Hf3Al2B4 (space group R32); PET-OMAD-S (machine-learned potential) (remark: without LO-TO splitting); highest zone-center phonon frequency 741 cm⁻¹
Sr$_{2}$PtAl (space group R3m); WC (remark: without LO-TO splitting); highest zone-center phonon frequency 309 cm⁻¹
wurtzite AlN (space group P6$_{3}$mc), +2.25% [0001]/[1-100] shear strain; PBEsol on HSE06 bands with spin–orbit coupling; electron mobility at 300 K (mean over directions) 839.6 cm²/(V s); hole mobility at 300 K (mean over directions) 71.69 cm²/(V s) [measured: unstrained AlN (P63mc): electron mobility 426 cm²/(V s); unstrained AlN (wurtzite, P63mc): hole mobility 14 cm²/(V s) (300 K, intrinsic)]
half-Heusler ZrRhBi; HSE06; calculated smallest direct gap 1.732 eV
Pt$_{5}$AlGe (space group P4/mmm); LDA; formation energy -0.6 eV per atom
Sr2PtZn (space group R3m); LDA; lowest optical phonon at the zone centre (negative if imaginary) 79.16 cm⁻¹
SrCr$_{2}$C$_{2}$ (space group I4/mmm), (001) in-plane biaxial strain of -0.5%; HSE06 (remark: without LO-TO splitting); highest zone-center phonon frequency 583 cm⁻¹
KRbCdZn$_{2}$Se$_{4}$ (space group Cm); r2SCAN+D4; calculated band gap 1.9 eV
KB$_{2}$NbO$_{6}$ (space group R-3); N12; formation energy -2.5 eV per atom
SnSi$_{7}$ (space group Amm2); HISS; calculated smallest direct gap 1.086 eV
Ta2Pd (space group I4/mcm); r²SCAN; density 14.99 g/cm³; mean distance to the nearest neighbour 2.669 Å; lattice constant a 6.389 Å; lattice constant c 5.081 Å; mean distance from the Pd site to its 10 nearest neighbours 2.695 Å
SrPdAg$_{4}$ (space group P-6m2), (10-10) in-plane biaxial strain of -1%; r²SCAN (remark: without LO-TO splitting); highest zone-center phonon frequency 206 cm⁻¹
MgAl2Se4 (space group I-42m), +3% biaxial strain in the (001) plane; r²SCAN; lattice constant a 5.626 Å; lattice constant c 11.52 Å; density 3.590 g/cm³; mean distance to the nearest neighbour 2.454 Å; shortest distance from Mg to its first shell of neighbours 2.575 Å; longest distance from Mg to its first shell of neighbours 2.575 Å
V4MoAl (space group P4/mmm), at 6 GPa; HISS; lowest optical phonon at the zone centre (negative if imaginary) 63.90 cm⁻¹
MgRhPdZn (space group F-43m); PBEsol; bulk modulus 151 GPa
PtNi$_{2}$Si$_{4}$ (space group R-3m), at 6 gigapascals; r²SCAN; density of states within about 0.2 eV of the Fermi level 0.247 states/eV per atom
NbAs (space group P-6m2); LDA; calculated band gap 0.0 eV [measured: NbAs (I41md): band gap 0 eV (metallic, no gap)]
GaAl$_{3}$As$_{2}$P$_{2}$ (space group P3m1); PET-MAD-S 1.6 (machine-learned potential); formation energy -0.6 eV per atom
Na$_{2}$PbGeTe$_{4}$ (space group I-42m); LDA (remark: doubtful: the gap is so narrow that the bands may be crossed or inverted); calculated band gap 0.1 eV
NaAuC$_{2}$ (space group P-6m2); HSE06; calculated band gap 2.8 eV
CdPbP2 (space group I-42d); PET-OMat-S (machine-learned potential); shear modulus (Hill average) 21.12 GPa; Young's modulus (Hill average) 55.23 GPa; elastic constant C11 64.33 GPa; elastic constant C12 39.42 GPa; elastic constant C13 39.47 GPa; elastic constant C33 65.48 GPa
TlIn$_{4}$I$_{4}$Br (space group Immm); PBEsol (remark: doubtful); mean electron effective mass 0.24 electron masses
MgGa (space group Cmmm); HSE12 (remark: doubtful: the k-mesh, or the interpolation on it, may be too coarse); density of states within about 0.4 eV of the Fermi level 0.241 states/eV per atom
rhombohedral Al4C3 (space group R-3m), -2% biaxial strain in the (10-10) plane; r²SCAN (remark: without LO-TO splitting); highest zone-center phonon frequency 939 cm⁻¹ [measured: unstrained Al4C3 (R-3m): highest zone-centre phonon 864.4 cm⁻¹ (powder, Raman)]